DFT results

With mTASK, we obtain for RbAgF2 (R-3m) a calculated bandgap energy of 4.62 eV. Calculations on AgNO3 (R3c) with HSE06 yield a calculated bandgap energy of 3.21 eV. With B1WC, we obtain for In2Al4P3Sb3 (P3m1) (-2% biaxial strain in the (11-20) plane) a calculated bandgap energy of 0.29 eV. In the lab, InP (P63mc) shows a band gap of 1.42 eV (nanostructure, 300 K, photoluminescence). Calculations on wurtzite InP (P63mc) (+1% uniaxial strain along [1-100]) with B3PW91 yield a calculated bandgap energy of 1.59 eV. With HSE06, we obtain for HfTiBS (P-3m1) a calculated bandgap energy of 0.00 eV. Calculations on PdAu7 (Fm-3m) with HSE06 yield a calculated bandgap energy of 0.00 eV. With HSE06, we obtain for SnGeBi2Te5 (R3m) a calculated bandgap energy of 0.40 eV. In the lab, unstrained SnSe (orthorhombic, Pnma) shows a band gap of 0.9 eV. Calculations on SnSe (P3m1) (-1.2% biaxial strain in the (0001) plane) with LAK (remark: doubtful: so small a gap may close between the k-points) yield a calculated bandgap energy of 0.02 eV. With optB86b-vdW, we obtain for scheelite HfGeO4 a calculated bandgap energy of 4.36 eV. Calculations on CrAu5 (P4/mmm) with PBEsol+DMFT (remark: not the ground state) yield a calculated bandgap energy of 0.00 eV. With WC, we obtain for CoNi3Cu2Sn2 (Fmmm) (at 1.5 GPa) a calculated bandgap energy of 0.00 eV. With HSE06, we obtain for RbTlAu2I4 (I222) a calculated bandgap energy of 3.75 eV. Calculations on Nb2WCN2 (Amm2) (+4.5% shear strain between [010] and [001]) with HSE06 yield a calculated bandgap energy of 0.00 eV. Calculations on Li5Pt (P-62m) with HISS+SOC yield a calculated bandgap energy of 0.00 eV. With HSE06, we obtain for Mg2V3O8 (P63mc) (on the lattice of Mg2Mo3O8) (remark: doubtful: the cells may differ in a second way, such as a distortion that only some of them made, so their differences needn't come from the stated change) a calculated bandgap energy of 2.40 eV. With WC, we obtain for AgIrS2 (R-3m) a calculated bandgap energy of 0.73 eV. With HSE03, we obtain for Rh2Cu3 (R-3m) a calculated bandgap energy of 0.00 eV. Calculations on Mg6SeSTe4 (C2/m) with rVV10 yield a calculated bandgap energy of 0.38 eV. Calculations on CuTe2S (Cm) with HISS yield a calculated bandgap energy of 0.00 eV. Calculations on Y3PdAl3Ge2 (P-62m) with LDA yield a calculated bandgap energy of 0.00 eV. Calculations on MgSn2O5 (Cmcm) with HSE06 yield a calculated bandgap energy of 3.61 eV. Calculations on KNbTe2 (P-6m2) with HSE06 yield a calculated bandgap energy of 0.92 eV. Calculations on TaNbPt2Au8 (C2/m) with HISS yield a calculated bandgap energy of 0.00 eV. With HSE06, we obtain for MgCdSnS3 (P3m1) (+1% biaxial strain in the (11-20) plane) a calculated bandgap energy of 1.25 eV. With HSE06, we obtain for Rb4GaBr5 (I4) (on the lattice of K4GaBr5) a calculated bandgap energy of 4.23 eV. With HSE06, we obtain for AlGa3P2Sb2 (Pm) a calculated bandgap energy of 0.88 eV. Calculations on Ag2Bi2SeSF4 (Amm2) with evGW@r2SCAN yield a calculated bandgap energy of 3.82 eV. Calculations on Ba2Au2Sn (C2/m) with HSE06 yield a calculated bandgap energy of 0.00 eV. Calculations on Ir5RhSi4 (C2/m) with PBEsol yield a calculated bandgap energy of 0.00 eV. Calculations on 1T-TaS2 (P-3m1) (+2.4% uniaxial strain along [11-20]) with HSE06+D3(BJ) yield a calculated bandgap energy of 0.00 eV. With HSE12, we obtain for RbNa2Sc3Te6 (Cm) a calculated bandgap energy of 1.83 eV. Calculations on RbNaMgSe2 (I-4m2) (on the lattice of RbNaCdSe2) with HSE06 yield a calculated bandgap energy of 2.88 eV.